First-principles data

Q: What does DFT (LDA) give for orthorhombic nickel monogermanide(010) (film thickness 5.1 Å)?
A: The workfunction is 4.8 eV.

Q: What does DFT-PBEsol give for the (100) surface of TiMoN (I-4m2) (8.4 Å film)?
A: The mean nearest-neighbour (NN) spacing is 2.032 Å, the z_max − z_min of the slab's atomic positions is 6.808 Å and the shortest interatomic distance d_min is 1.984 Å.

Task: estimate the DFT (LDA) result for a film, in (101̄0) orientation, of strontium (~7 Å thick).
Answer: density of states N(E) averaged over approximately EF ± 0.2 eV 1.344 states/eV per atom

Q: What does LAK give for NiAs-type nickel bismuthide?
A: The density of states N(E) averaged over approximately EF ± 0.4 eV is 0.573 states/eV per atom.

Task: estimate the HSE06@PBE result for a 2D slab of indium(II) telluride (No. 194) (2 layers thick).
Answer: valence band maximum below the vacuum level 5.3 eV

Q: What does PBE+D3(BJ) give for RbKCl₂(112̄0) (No. 166) (film thickness 9.0 Å)?
A: The valence band maximum below the vacuum level is 5.7 eV.

Task: estimate the HSE06@PBE result for CdZnSe₂(112̄0) (No. 156) (film thickness 8.3 Å).
Answer: theoretical smallest direct gap 2.601 eV
Experiment gives bulk CdZnSe2 (alloy, F-43m) a band gap of 2.1 eV (experimental value quoted from Adachi's 2009 compilation).

Task: estimate the DFT-PBEsol result for the (110) surface of TiWGe2Si2 (F222) (4.1 Å film).
Answer: workfunction 4.3 eV